Computed values

| Compound | Space group | System | measured | Theory | Remark | Result |
|---|---|---|---|---|---|---|
| Cd<sub>3</sub>ZnS<sub>2</sub>Se<sub>2</sub> | Cm | - | - | LDA | doubtful: it includes the strain energy of another functional's geometry | formation energy per atom -0.62 eV per atom |
| WMoSe<sub>4</sub> | Pmma | - | WMoSe4 (alloy, P63/mmc): smallest direct gap 1.56 eV (optical absorption at room temperature) | HSE06@PBE | - | calculated minimum vertical band gap 1.501 eV |
| (110)-oriented CsCl-type HfCo surface | - | 4.5 Å slab | - | GGA-PBE | doubtful | net spin moment 0.00 μB/atom |
| AlVC2 | P63mc | (10-10) surface, 8.6 Å film | - | GGA-PBEsol | - | surface formation energy 1.84 J/m2 |
| W<sub>2</sub>RuIrO<sub>8</sub> | Cmm2 | - | - | r2SCAN+rVV10 | doubtful | density of states within about 0.4 eV of the Fermi energy 0.348 states/eV per atom |
| GaAl3As3Bi | R3m | (11-20) surface, 8.3 Å film | - | HSE | - | calculated bandgap energy 1.36 eV |
| (110)-oriented NiSiAs surface | F-43m | 7.9 Å slab | - | LDA | - | work function Φ 4.91 eV |
| rutile TiO<sub>2</sub> | P4<sub>2</sub>/mnm | Ge substitutional on Ti (Ge<sub>Ti</sub>), 1 of 8 replaced | - | PET-OMAD-S (machine-learned potential) | - | substitution energy E<sub>sub</sub> 4.34 eV |
| Ge<sub>2</sub>CSi<sub>7</sub> | P1 | - | - | r²SCAN | - | a 3.710 Å; length of lattice vector b 5.247 Å; lattice parameter c 9.892 Å; crystal density 3.226 g/cm3; average nearest-neighbor distance 2.189 Å; average distance between C and its 4 nearest neighbours 2.018 Å |
| ZrNbCN | R3m | neutral N on the C site (N<sub>C</sub>), 28-atom host supercell | - | r²SCAN | - | density of states within about 0.4 eV of the Fermi energy 0.323 states/eV per atom |
| In | Fm-3m | neutral In vacancy, 27-atom cell | - | GGA-PBEsol | - | density of states within about 0.4 eV of the Fermi energy 0.511 states/eV per atom |
| (11-20)-oriented h-MgO surface | P6<sub>3</sub>/mmc | 5.2 Å slab | MgO (rocksalt, Fm-3m): electron affinity 0.85 eV (300 K) | GGA-PBE | - | electron affinity χ 2.31 eV |